DFT results

Within WC, CrB-type YSi in Cmcm (+1.5% biaxial strain in the (100) plane) is found to have a DOS near E_F (about ±0.2 eV) of 0.573 states/eV per atom and an avg. Fermi velocity v_F of 4.129 10⁵ m/s.
Within PBEsol+DMFT, the Mn-Fe-Pd-Ni compound Mn2Fe2PdNi in P2/m is found to have a computed bandgap energy of 0.00 eV.
Within PBEsol, SrTiNb2O8 in C2/m is found to have a low-frequency dielectric constant of 15.8.
Within rVV10, TiZrSnS6 (titanium zirconium tin sulfide) in Cm (biaxially strained by -0.8% in the (001) plane) is found to have a computed bandgap energy of 0.39 eV.
Within HSE06, the Nb-Au compound Nb3Au2 in I4/mmm (biaxially strained by -1.2% in the (001) plane) is found to have a computed bandgap energy of 0.00 eV.
PbI2 in Cmc21 was studied in r2SCAN+rVV10, where its V/N equals 42.4 Å^3/atom. Measurements on PbI2 (R-3m) find a volume of 41.84 Å³/atom (diffraction).
MgHg4STe4 in Imm2 (-3% uniaxial strain along [001]) was studied in PBEsol, where its lowest optical phonon frequency at Γ (imaginary shown as negative) equals 13.51 1/cm.
SrAl2C2 (strontium aluminum carbide) in P-3m1 was studied in WC, where its V/N equals 14.2 Å^3/atom.
PtZnSi (platinum zinc silicide) in F-43m was studied in PET-MAD-S 1.6 (machine-learned potential), where its V/N equals 16.3 Å^3/atom.
Within PBEsol, the Ca-Cd-Cu compound CaCdCu4 in F-43m is found to have a DOS near E_F (about ±0.2 eV) of 0.589 states/eV per atom, a Voigt–Reuss–Hill shear modulus of 39.35 GPa, a Hill Young's modulus E_H of 104.1 GPa, a c11 of 142.2 GPa, a c12 of 75.90 GPa and a c44 of 44.10 GPa.
the Zr-Sc-Bi compound ZrSc7Bi4 in I-42m was studied in PET-OMat-S (machine-learned potential), where its E_f equals -0.51 eV/atom.
Within r2SCAN, Ba2Bi2O2Te3 in C2/m is found to have an E_f of -1.56 eV/atom.